Crystal  Space group  System  Functional  Remark  Result  experimental value
Ni2PCl  P3m1  -  PET-OMat-S (machine-learned potential)  without LO-TO splitting  maximum zone-center phonon frequency (no LO-TO splitting) 421 1/cm  -
cobalt nickel silicide (Co3NiSi8)  C2/m  -  GGA-PBEsol  -  formation enthalpy -0.58 eV/atom  -
tetragonal germanium(IV) oxide  -  -  GGA-PBE  -  VRH shear modulus G 123.9 GPa; VRH-averaged elastic modulus E 305.8 GPa; C11 255.4 GPa; C12 122.7 GPa; C13 141.4 GPa  shear modulus 150 GPa (tetragonal), Young's modulus 378 GPa (tetragonal), C11 337.2 GPa (rutile structure, 298 K), C12 188.2 GPa (rutile structure, 298 K), C13 187.4 GPa (single crystal, ultrasonics)
Cd2SnGeO6  R3  -  DFT-LDA  -  V/N 11.0 Å³ per atom  -
In5AlP2As4  Pm  (001) in-plane biaxial strain of -0.8%  GGA-PBE  -  distance from As to its farthest first-shell neighbor 2.668 Å; strain perpendicular to the (001) plane 0.379 %  -
intermetallic Nb2PtCu  P4/mmm  -  DFT-LDA  doubtful: it includes the strain energy of another functional's geometry  formation enthalpy -0.10 eV/atom  -
scandium orthotantalate  P2_1/c  using the YTaO4 cell parameters  GGA-PBEsol  -  electron effective mass m* 0.69 m₀  -
MnCoPtPd  Pmmm  -  revPBE  -  net magnetic moment μ 1.42 μB/atom  -
intermetallic Co3Pt2Cu3  P-4m2  uniaxial strain ε = +2.25% along [001]  MACE-MPA-0 (machine-learned potential)  -  V/N 12.7 Å³ per atom  -
cobalt palladium silicide (CoPd3Si4)  Pm  (001) in-plane biaxial strain of -2.4%  PET-MAD-S 1.6 (machine-learned potential)  -  V/N 13.5 Å³ per atom  -
intermetallic PtMn  P4/mmm  (110) in-plane biaxial strain of -1%  optB88-vdW  not the ground state  V/N 14.9 Å³ per atom  unstrained PtMn (P4/mmm): volume 13.79 Å³/atom (diffraction)
cadmium mercury zinc sulfide (CdHgZn2S4)  Cm  (100) in-plane biaxial strain of -1%  AM05  -  electron effective mass m* 0.12 m₀  -
intermetallic Ta2TiAl9  Fmmm  -  GGA-PBE  -  computed bandgap energy 0.00 eV  -
MnCoNi  P3m1  +3% biaxial strain in the (0001) plane  MACE-MPA-0 (machine-learned potential)  -  V/N 11.5 Å³ per atom  -
lithium tetrathiophosphate  I-42m  (110) in-plane biaxial strain of +1.5%  HSE06@PBE  -  computed E_g (direct) 3.864 eV  -
LiNbO3  C2/m  +1.6% uniaxial strain along [100], other dimensions held  MACE-MPA-0 (machine-learned potential)  -  ΔE vs. the undeformed cell 1.547 meV/atom; uniaxial stress (tension positive) 2.419 GPa  -
calcium barium hafnium oxide (CaBaHf2O6)  Amm2  -  SevenNet-l3i5 (machine-learned potential)  without LO-TO splitting  maximum zone-center phonon frequency (no LO-TO splitting) 769 1/cm  -
intermetallic GdNi9Sn4  I4/mcm  -  PBE+U  -  net magnetic moment μ 0.53 μB/atom  -
RbNi2F5  Imma  -  PBE+U  -  V/N 15.4 Å³ per atom  -
RuIr2Co  C2/m  -0.8% biaxial strain in the (001) plane  BLYP  -  D(E) averaged from about 0.2 eV below to about 0.2 eV above E_F 1.182 states/eV per atom; average Fermi velocity 4.223 10⁵ m/s; spin polarization near the Fermi level -3.98 %; maximum atom-resolved spin moment 1.034 μ_B  -
Li2TaNbO6  R-3  -  GGA-PBE  -  computed E_g (direct) 2.976 eV  -
nickel monohydride  P4_2/mmc  -  PET-OMAD-S (machine-learned potential)  without LO-TO splitting  maximum zone-center phonon frequency (no LO-TO splitting) 1544 1/cm  -
MnPtTe2  P-3m1  -1.5% uniaxial strain along [11-20]  MACE-MPA-0 (machine-learned potential)  -  V/N 23.8 Å³ per atom  -
Mn2FeO3  P2/m  -1.5% biaxial strain in the (001) plane  GGA-PBE  -  distance from Mn to its farthest first-shell neighbor 2.208 Å; strain perpendicular to the (001) plane 1.404 %  -